Computed values

Within HSE, AuSCl [P21/c, #14] is found to have a calculated direct band gap of 2.20 eV.

Ba2CaF6 (barium calcium fluoride) [Immm, #71] was studied in HSE, where its calculated direct band gap equals 8.71 eV.

CaZnSi (calcium zinc silicide) [F-43m, #216] was studied in HSE, where its calculated direct band gap equals 1.84 eV, its theoretical density equals 3.27 g/cm^3 and its ΔE vs. competing phases equals 208 meV atom⁻¹.

lithium zinc vanadate [Cmcm, #63] was studied in HSE, where its calculated direct band gap equals 4.64 eV.

Within HSE, TiYO3F [C2/m, #12] is found to have a calculated direct band gap of 5.34 eV.

KNa2AgO2 (potassium sodium silver oxide) [Pnnm, #58] was studied in HSE, where its calculated direct band gap equals 3.25 eV.

Sm3AgSnS7 (samarium silver tin sulfide) [P63, #173] was studied in HSE (remark: 4f levels left out), where its calculated direct band gap equals 2.79 eV.

Within HSE, K2NH5 [Cm, #8] is found to have a calculated direct band gap of 4.56 eV.

Within HSE, Be2CuBS4 [I-4, #82] is found to have a calculated direct band gap of 3.05 eV, a theoretical density of 3.21 g/cm^3 and a ΔE vs. competing phases of 43 meV atom⁻¹.

Within HSE, Cs2TlBiCl6 (cesium thallium bismuth chloride) [R-3, #148] is found to have a calculated direct band gap of 3.08 eV.

Within HSE, NaAuI2 (sodium gold iodide) [Pmmn, #59] is found to have a calculated direct band gap of 3.91 eV and a theoretical density of 4.98 g/cm^3.

Cs2BeTiO4 (cesium beryllium titanium oxide) [Pnma, #62] was studied in HSE, where its calculated direct band gap equals 5.73 eV.

Within HSE, NbK2O3F [I4mm, #107] is found to have a calculated direct band gap of 3.99 eV.

Within HSE, GaCdSbS [R3m, #160] is found to have a calculated direct band gap of 0.91 eV.

Within HSE, AlIBr2 [Cm, #8] is found to have a calculated direct band gap of 3.61 eV.

Within HSE, Na2AgAlP2 [Ibam] is found to have a calculated direct band gap of 1.77 eV.

TaLiOF4 [I-4, #82] was studied in r²SCAN, where its calculated direct band gap equals 5.00 eV.

CuGa5Ti2O12 (copper gallium titanium oxide) [Pbam, #55] was studied in HSE, where its calculated direct band gap equals 2.92 eV.

K4S3Cl2 [Pnma, #62] was studied in r²SCAN+rVV10, where its calculated direct band gap equals 1.81 eV.

CsTaO4H2 [P31m, #157] was studied in r²SCAN, where its calculated direct band gap equals 4.24 eV.

Mn2Ga2S5 (manganese gallium sulfide) [P-3m1, #164] was studied in HSE, where its calculated direct band gap equals 1.75 eV. In experiments on it, the smallest direct gap is 1.92 eV (powder, diffuse reflectance).

Within HSE, NaInO4H4 [P1, #1] is found to have a calculated direct band gap of 4.89 eV.

Within HSE, aluminum trihydride [R-3c, #167] is found to have a calculated direct band gap of 3.59 eV. As measured, it has an optical gap of 3.72 eV (powder, UV-vis diffuse reflectance absorption edge).

KCuO (potassium copper oxide) [Pnma, #62] was studied in HSE, where its calculated direct band gap equals 2.64 eV, its theoretical density equals 3.09 g/cm^3 and its ΔE vs. competing phases equals 28 meV atom⁻¹. As measured, KCuO (KAgO type, I-4m2) has a density of 3.32 g/cm³ (X-ray density).